Simulation summary

Calculations on Zn3InScO6 [R3m] with r2SCAN+D3(BJ) yield a hole mass (harmonic mean over directions) of 1.134 m_e. With r2SCAN+rVV10, we obtain for wurtzite indium nitride a volume of 15.5 Å³/atom. As measured, InN (P63mc) has a volume of 15.39 Å³/atom (diffraction).